C4H2Cl2N4O2 (C2/c): calculated and measured properties

Volume
- calculated, r2SCAN+rVV10: 12.7 Å³/atom
- lab: 13.65 Å³/atom (295 K, diffraction)